* NaBaP (P-62m), (10-10) surface, 6.8 Å film: DFT (PBEsol) average nearest-neighbor distance ⟨dNN⟩ 2.968 angstrom, separation of the film's two opposite outermost atomic planes 5.633 angstrom, minimum atomic pair distance r_min 2.890 angstrom
* Al2 Ga1, (001)-oriented slab, t_film ≈ 9 Å, surface ∥ parent {111}_cubic, outermost Al → Sn: WC electron work function 4.11 eV
* zirconium orthogermanate (ZrGeO4) (Cmmm): DFT (PBEsol) cell volume per atom 11.1 A^3/atom; vs measured: ZrGeO4 (I41/a): volume 10.41 Å³/atom (diffraction)
* B2 N1 P1 (P3m1): PET-MAD-S 1.6 (machine-learned potential) cell volume per atom 8.8 A^3/atom
* rutile vanadium(IV) oxide: DFT (PBE) cell volume per atom 9.9 A^3/atom; vs measured: volume 9.77 Å³/atom (diffraction)
* rhombohedral BiAlO3 (R3c), (11-20) surface plane, 10.7 Å thick layer: r2SCAN meta-GGA (remark: doubtful: it includes the strain energy of another functional's geometry) γ_surf 1.41 J m-2
* Cd1 Te4 Zn3 (Pm): r2SCAN meta-GGA unit cell dimension a 7.229 angstrom, unit cell dimension b 4.381 angstrom, c 7.621 angstrom, interaxial angle β in the conventional cell 90.03 °
* Cd1 Mg1 Te4 Zn2 (Cm), (0 1 0) surface plane, 4.4 Å thick layer: LAK (remark: doubtful: it includes the strain energy of another functional's geometry) γ_surf 0.25 J m-2
* In2 N5 Sc3 (Immm): DFT (PBEsol) transverse sound velocity vt of the polycrystalline aggregate 4.458 km s⁻¹, θD from elastic constants 647.6 K
* germanium disulphide (GeS2) (P42/nmc), 2D sheet, 4L: PET-MAD-S 1.6+D3(BJ) (machine-learned potential) cleavage energy 0.31 J m-2
* Au1 Pd1, (110)-oriented slab, approximately 10 Å thick, {100} in cubic notation: DFT (PBE) electron work function 5.37 eV
* Al1 In3 O6 (R3): DFT (PBEsol) cell volume per atom 11.5 A^3/atom
* Al1 Bi1 In1 Sb1 (R3m), neutral antisite aluminum on the antimony sublattice (Al_Sb), vs. pure elements, 28 atoms/cell: PET-OMat-S+D3(BJ) (machine-learned potential) defect formation enthalpy ΔHf 1.71 eV
* Ca1 Hf1 O6 Pb1 Ti1 (Pm): DFT (PBEsol) (remark: doubtful) me* 0.98 m0
* alpha-Ga4GeO8, neutral oxygen vacancy (V_O) (next to 2 Ga and 1 Ge), vs. pure elements, 26 atoms/cell: MACE-MPA-0+D3(BJ) (machine-learned potential) defect formation enthalpy ΔHf 4.74 eV
* MgZnO2 (R-3m), (11-20) surface, 9.1 Å film: PW91 (remark: doubtful: it includes the strain energy of another functional's geometry) γ_surf 1.68 J m-2
* As2 Se3 V3 (P31m), neutral antisite vanadium on the arsenic sublattice, 24-atom supercell: DFT (PBEsol) (remark: doubtful) N(E) within ~0.4 eV of EF 0.804 states/eV per atom, spin polarization near the Fermi level -1.83 %, net spin magnetization integrated over the cell 2.089 μ_B, largest single-site spin moment (m_max) 0.868 μ_B
* Sn2GeSi (R3m), (11-20) surface, 4.2 Å film, hydrogen-capped: PW91 valence band maximum below the vacuum level 5.03 eV
* Al3 Co1 Ni2 (P4/mmm), (1 1 0) surface plane, 4.0 Å thick layer: DFT (PBEsol) electron work function 4.78 eV
* Ni5AuZn6 (Pmmm), Pd substituting for Ni (next to 4 Ni and 8 Zn), 1 in 10: r2SCAN meta-GGA N(E) within ~0.4 eV of EF 0.317 states/eV per atom
* Cd2 Hf1 O6 Sn1 (R3): MACE-MPA-0 (machine-learned potential) compression modulus 162 GPa
* monoclinic hafnium dioxide (P21/c), (0 0 1) surface plane, 10.6 Å thick layer: HSE06@PBE electron affinity 2.35 eV; vs measured: HfO2 (phase not stated): electron affinity 2.5 eV
* O8 Ti3 Zr1 (Cmmm), neutral oxygen vacancy (V_O) (site 2 of 3), 24-atom supercell: DFT (PBEsol) mean outward displacement of first-shell atoms from the defect site 0.378 angstrom, largest atomic shift in the host crystal 0.438 angstrom
* Bi1 Li2 Lu1 S4 (C2/m), (0 1 0) surface plane, 7.7 Å thick layer: DFT (PBEsol) average nearest-neighbor distance ⟨dNN⟩ 2.466 angstrom, separation of the film's two opposite outermost atomic planes 5.978 angstrom, minimum atomic pair distance r_min 2.395 angstrom